Crystal  Symmetry  System  Functional  Remark  Result  measured
CO$_2$  No. 12  -  r2SCAN+rVV10  doubtful  hole effective mass m$_h$* harmonically averaged over directions 1.969 m₀  -
SnGeSeTe  No. 160  -  r2SCAN+rVV10  doubtful: the gap is so narrow that the bands may be inverted  hole effective mass m$_h$* harmonically averaged over directions 0.274 m₀  -
Ag6GeSO8  I41/amd  +0.5% biaxial strain in the (001) plane  SevenNet-l3i5 (machine-learned potential)  -  mean atomic volume 15 Å^3/atom  unstrained Ag6GeSO8 (I41/amd): volume = 14.42 Å³/atom (diffraction)
Ga$_5$CoU  No. 123  +3% strain applied along the [001] axis  DFT-PBEsol  -  density of electronic states g(E) within roughly 0.2 eV on either side of the Fermi level 0.743 states/eV per atom; strain-induced change in total energy 8.229 meV atom⁻¹; tension-positive uniaxial stress 5.083 GPa  -
Zn$_2$CuBa  No. 63  -  AM05  -  density of electronic states g(E) within roughly 0.2 eV on either side of the Fermi level 0.499 states/eV per atom  -
C$_2$H$_6$Cd  No. 14  at 1 GPa  rVV10  -  CBM effective mass 0.73 m₀  -
GaV$_3$Mn$_2$S$_8$  No. 166  -  DFT-PBEsol  not the ground state  magnetization M 1.1 μB/atom  -
γ-Nb$_5$Si$_3$  -  -  mBEEF  -  calculated bandgap energy 0.0 eV  Nb5Si3 (I4/mcm): band gap = 0 eV (metallic, no gap)
Rb2UBr6  Fm-3m  -  PBEsol+U  -  magnetization M 0.2 μB/atom  -
AlAuTi  No. 194  biaxial ε$_∥$ = +1.5%, (10$\bar{1}$0) plane  DFT-r2SCAN  -  mean atomic volume 17 Å^3/atom  -
In$_4$MnMgSe$_8$  No. 160  -  PET-OMat-S (machine-learned potential)  not the ground state  formation energy from the elements -0.6 eV/atom  -
MnPd8  I4/mmm  -1% biaxial strain in the (110) plane  HSE12  -  magnetization M 0.8 μB/atom  -
TaBaO$_3$  No. 221  -  WC  -  mean atomic volume 14 Å^3/atom  -
A15 AlNb$_3$  -  -  DFT-r2SCAN  -  mean atomic volume 17 Å^3/atom  -
La3Y2LuO9  P3m1  -0.75% biaxial strain in the (10-10) plane  DFT-HSE06  -  calculated bandgap energy 4.9 eV  -
Kr  No. 194  +2% strain applied along the [1$\bar{1}$00] axis  DFT (LDA)  -  lowest optical-branch frequency at the BZ center (negative for an imaginary mode) 29.73 cm⁻¹  -
Ti$_2$SnCaO$_6$  No. 99  -  DFT-PBEsol  -  calculated lowest direct bandgap 2.466 eV  -
Ba2Pt4Sn3Bi  P-4m2  -  PET-OMat-S (machine-learned potential)  without LO-TO splitting  ω$_{max}$(Γ) 156 cm⁻¹  -
Mn4FePtCo4  P4mm  -  HISS  doubtful  mean atomic volume 14 Å^3/atom  -
Th$_4$N$_2$Sb$_2$SO  No. 21  lattice parameters set to Th$_4$N$_2$Bi$_2$SO values  sX-LDA  -  onset energy of strong light absorption (abs. coeff. 10/μm) 1.190 eV; reflectance at 589 nm 38.48 %; index of refraction at 589 nm 3.906; 589 nm extinction coefficient 1.154; index of refraction at 193 nm 1.554; 193 nm extinction coefficient 1.690  -
PtNi2Si  I-4m2  on the lattice of PtNi2Ga  DFT (LDA)  -  calculated bandgap energy 0.0 eV  -
NiIrCrTa  No. 47  -  DFT (LDA)  -  lowest optical-branch frequency at the BZ center (negative for an imaginary mode) 133.3 cm⁻¹  -
SnZrHf$_4$N$_8$  No. 38  -1.2% strain applied along the [010] axis  DFT-PBEsol  -  strain-induced change in total energy 2.996 meV atom⁻¹; tension-positive uniaxial stress -6.614 GPa  -
Cd2Zn3SeSTe3  Cm, No. 8  -  DFT-r2SCAN  -  mean atomic volume 28 Å^3/atom  -